DFT results

AsFSrZn(1 0 1) (space group P4/nmm), outermost layer Sr, subsurface ZnF, from the bulk band edges by HSE06 => E_vac − E_CBM 1.3 eV
AsGePZn(1 1 0) (space group Cc), outermost layer a half layer of As, subsurface Zn, As and Ge, from the bulk band edges by r2SCAN => E_vac − E_CBM 3.4 eV
Bi5La3O12(1 0 0) (space group I-43m), outermost layer a half layer of La2Bi4, subsurface Bi, from the bulk band edges by r2SCAN => E_vac − E_CBM 1.5 eV
Tb3Si2S8I (space group C2/c), (20-1) surface, ending in S over S and S, from the bulk band edges by HSE06 (remark: 4f levels left out) => E_vac − E_CBM 3.9 eV
Cu2GaBS4 (space group I-4), (110) surface, ending in CuBS2 over S, from the bulk band edges by HSE06 => E_vac − E_CBM 3.1 eV
potassium barium orthophosphate (KBaPO4) (space group Pnma), (0 0 1) surface, outermost layer Ba, subsurface 2 O, from the bulk band edges by r2SCAN => E_vac − E_CBM -1.2 eV
N-niobia(0 0 1) (space group C2/m), outermost layer 3 O, subsurface O, 3 O and 4 Nb, from the bulk band edges by HSE06 => E_vac − E_CBM 4.1 eV [experiment: Nb2O5 (phase not stated): electron affinity 4.25 eV]
Pd3PtS4(1 0 1) (space group P42/m), outermost layer Pd, subsurface 2 S, from the bulk band edges by HSE06 => E_vac − E_CBM 5.1 eV
CuF6Sr2(1 0 0) (space group Cmce), outermost layer a half layer of Cu, subsurface 2 F, from the bulk band edges by HSE06 => E_vac − E_CBM 3.9 eV
Al2Ca2MgO12Si3(0 1 0) (space group P-1), outermost layer 2 O, subsurface MgAlO2, from the bulk band edges by HSE06 => E_vac − E_CBM 1.6 eV
sodium yttrium borohydride (NaY(BH4)4) (space group C2221), (1 1 0) surface, outermost layer Na, subsurface 3 H, from the bulk band edges by r2SCAN => E_vac − E_CBM 1.7 eV
Rb3NpO4(OH)2·H2O(0 1 1) (space group P21/c), outermost layer RbO, subsurface a half layer of H and H, from the bulk band edges by r2SCAN => E_vac − E_CBM 3.1 eV
alpha-Sr3(PO4)2 (space group R-3m), (0001) surface, ending in Sr over 3 O, from the bulk band edges by r2SCAN => E_vac − E_CBM -1.9 eV
La3VO6 (space group Cmc21), (110) surface, ending in O over La, O and V, from the bulk band edges by r2SCAN+U => E_vac − E_CBM 1.1 eV
AsMg2P3Sn2(1 1 -1) (space group C2), outermost layer MgSnAsP, subsurface MgSnP2, from the bulk band edges by HSE06 => E_vac − E_CBM 3.8 eV
CuOSeY(1 0 2) (space group P4/nmm), outermost layer CuO, subsurface Se, from the bulk band edges by r2SCAN => E_vac − E_CBM 2.6 eV
cubic strontium tin oxide(2 1 0), outermost layer a half layer of SrO, subsurface SnO2, from the bulk band edges by r2SCAN => E_vac − E_CBM 2.9 eV
magnesium metavanadate (MgV2O6) (space group C2/c), (1 0 0) surface, outermost layer O, subsurface O, V and O, from the bulk band edges by HSE06 => E_vac − E_CBM 6.1 eV
ferric selenate (Fe2(SeO4)3) (space group P21/c), (0 0 1) surface, outermost layer O, subsurface O and 2 O, from the bulk band edges by HSE06 => E_vac − E_CBM 6.1 eV
CdSeTeZn(2 0 -1) (space group Cc), outermost layer ZnTe, subsurface CdSe, from the bulk band edges by HSE06 => E_vac − E_CBM 4.1 eV
cadmium(II) sulfate (CdSO4) (space group Cmcm), (1 1 0) surface, outermost layer a half layer of Cd, subsurface O, from the bulk band edges by HSE06 => E_vac − E_CBM 2.9 eV
NaNdO2 (space group I41/amd), (001) surface, ending in O over NaNd, from the bulk band edges by r2SCAN (remark: 4f levels left out) => E_vac − E_CBM 0.3 eV
CuSe2Y(1 0 0) (space group C2/m), outermost layer Cu, subsurface Se, from the bulk band edges by r2SCAN => E_vac − E_CBM 3.8 eV
rocksalt calcium monoselenide(1 1 0), outermost layer CaSe, subsurface CaSe, from the bulk band edges by HSE06 => E_vac − E_CBM 2.3 eV [experiment: CaSe (Fm-3m): electron affinity 2.32 eV (temperature dependence of conductivity and thermionic emission)]
CaF6Sn(1 1 0) (space group Fm-3m), outermost layer 2 F, subsurface CaSnF2, from the bulk band edges by HSE06 => E_vac − E_CBM 3.5 eV
CdTe2Zn(11-20) (space group R3m), outermost layer CdTe2Zn, subsurface CdTe2Zn, from the bulk band edges by r2SCAN+rVV10 => E_vac − E_CBM 4.1 eV
MgO8Zn7(0 0 1) (space group Cm), outermost layer Zn2O2, subsurface Zn2O2 and MgZnO2, from the bulk band edges by r2SCAN => E_vac − E_CBM 4.7 eV
BaTeF6 (space group Fdd2), (110) surface, ending in 2 F (out of 3 F) over half a plane of F, half a plane of Te, BaF, F, F, half a plane of F, F (out of 3 F) and 2 F, from the bulk band edges by r2SCAN => E_vac − E_CBM 2.8 eV
strontium chloride phosphate (Sr5(PO4)3Cl) (space group P63/m), (10-10) surface, outermost layer a half layer of Sr, subsurface 2 O, from the bulk band edges by r2SCAN => E_vac − E_CBM -0.7 eV
MoSe6W2(0001) (space group P3m1), outermost layer Se, subsurface Mo, Se and Se, from the bulk band edges by HSE06 => E_vac − E_CBM 3.8 eV
CdI2-type titanium(II) chloride(11-22), outermost layer a half layer of Cl, subsurface Ti, 2 Cl and Ti, from the bulk band edges by HSE06 => E_vac − E_CBM 2.5 eV
In7S10(11-20) (space group R32), outermost layer 2 S, subsurface 2 In, from the bulk band edges by HSE06 => E_vac − E_CBM 4.6 eV